Calculated properties

Q: What does r²SCAN give for InSc$_{2}$YN$_{4}$ (space group P2/m) (+0.5% [001] uniaxial strain)?
A: The CBM effective mass is 0.33 m0.

Q: What does GGA-PBE give for AlGa3Sb4 (space group P3m1) (at 6 GPa)?
A: The CBM effective mass is 0.07 m0.

Task: estimate the r²SCAN result for 2H-WSe$_{2}$ ((0001) plane strained biaxially by +1.5%).
Answer: CBM effective mass 0.53 m0

Task: estimate the LDA result for a 2D form of HgBr$_{2}$.
Answer: CBM effective mass 0.48 m0

Task: estimate the r²SCAN result for GeHfO$_{4}$ (space group Cmmm).
Answer: CBM effective mass 0.36 m0

Task: estimate the GLLB-SC result for WMgSr$_{2}$O$_{6}$ (space group I4/m) (remark: doubtful).
Answer: CBM effective mass 1.73 m0

Q: What does mBJ give for B-Nb$_{2}$O$_{5}$?
A: The CBM effective mass is 1.36 m0.
Measurements on Nb2O5 (α) find an electron mass of 4 m_e (oxygen-deficient, n-type, Seebeck effect).

Q: What does GGA-PBE give for Sn$_{2}$CdMgO$_{6}$ (space group R3) (under 16 GPa)?
A: The CBM effective mass is 0.25 m0.

Task: estimate the PBE+D3(BJ) result for Mo$_{2}$Se$_{3}$Te (space group P3m1).
Answer: CBM effective mass 0.52 m0

Q: What does TASK give for SrCN$_{2}$ (space group R$\bar{3}$m) (with the lattice vectors of CaCN$_{2}$)?
A: The CBM effective mass is 0.70 m0.

Task: estimate the LDA (VWN) result for SrFI (space group P4/nmm).
Answer: CBM effective mass 0.29 m0

Q: What does LDA give for rock-salt AgCl (space group Fm-3m) (+1.5% uniaxial strain along [110], other dimensions held)?
A: The CBM effective mass is 0.25 m0.
In the lab, unstrained AgCl (Fm-3m) shows an electron mass of 0.3988 m_e (cyclotron resonance).

Q: What does GGA-PBEsol give for Zn$_{4}$MgO$_{5}$ (space group R3m) (under 20 GPa)?
A: The CBM effective mass is 0.20 m0.

Q: What does r²SCAN give for WSnO$_{5}$ (space group Pm) ((001) plane strained biaxially by -0.8%) (remark: doubtful)?
A: The CBM effective mass is 0.71 m0.

Q: What does GGA-PBEsol give for Ge2Si (space group Imma)?
A: The CBM effective mass is 0.19 m0.

Q: What does r²SCAN+rVV10 give for Y$_{2}$Tl$_{2}$S$_{3}$O (space group Pm) ((001) plane strained biaxially by -1%)?
A: The CBM effective mass is 0.62 m0.

Task: estimate the optB86b-vdW result for ZnCd$_{2}$Cl$_{6}$ (space group C2/m) ((010) plane strained biaxially by +0.8%).
Answer: CBM effective mass 0.37 m0

Q: What does LDA give for matlockite (PbFCl) (space group P4/nmm) (+3% (001) biaxial strain, out-of-plane dimension fixed)?
A: The CBM effective mass is 0.46 m0.

Task: estimate the r²SCAN result for CSi$_{9}$ (space group I$\bar{4}$).
Answer: CBM effective mass 0.27 m0

Task: estimate the GGA-PBE result for Hg$_{2}$CdMgS$_{4}$ (space group Pmm2).
Answer: CBM effective mass 0.10 m0

Q: What does TPSS give for Zr$_{3}$Si$_{3}$N$_{8}$ (space group R3) (-4.5% (0001) biaxial strain, out-of-plane dimension fixed)?
A: The CBM effective mass is 1.19 m0.

Q: What does r²SCAN give for TiZrPb$_{2}$O$_{6}$ (space group P4/mmm) (remark: doubtful)?
A: The CBM effective mass is 0.84 m0.

Q: What does GLLB-SC give for GaInSSe (space group P3m1)?
A: The CBM effective mass is 0.15 m0.

Q: What does GGA-PBEsol give for HfTiO$_{4}$ (space group Cmmm) ((001) plane strained biaxially by -1.6%) (remark: doubtful)?
A: The CBM effective mass is 0.99 m0.

Q: What does GGA-PBE give for Sn$_{3}$GeSi$_{2}$N$_{8}$ (space group Pm) ((010) plane strained biaxially by -1.6%)?
A: The CBM effective mass is 0.25 m0.

Q: What does revPBE+D3(BJ) give for BiKO$_{2}$ (space group R$\bar{3}$m)?
A: The CBM effective mass is 0.35 m0.

Q: What does PBE+D3(BJ) give for Al$_{3}$InN$_{4}$ (space group Cm) (-1% [001] uniaxial strain)?
A: The CBM effective mass is 0.25 m0.

Q: What does r²SCAN give for ZnCd$_{7}$Se$_{8}$ (space group P3m1)?
A: The CBM effective mass is 0.10 m0.

Task: estimate the r²SCAN result for Al$_{2}$Ga$_{3}$N$_{5}$ (space group I$\bar{4}$m2).
Answer: CBM effective mass 0.24 m0

Q: What does GFN1-xTB (tight binding) give for MoWS$_{4}$ (space group Pm) ((001) plane strained biaxially by +1%) (remark: doubtful)?
A: The CBM effective mass is 0.72 m0.

Q: What does optB88-vdW give for PbRbI$_{2}$Br (space group Pmmm) (under 1.5 GPa) (remark: doubtful)?
A: The CBM effective mass is 0.23 m0.

Q: What does GGA-PBE give for InScN$_{2}$ (space group R$\bar{3}$m)?
A: The CBM effective mass is 0.71 m0.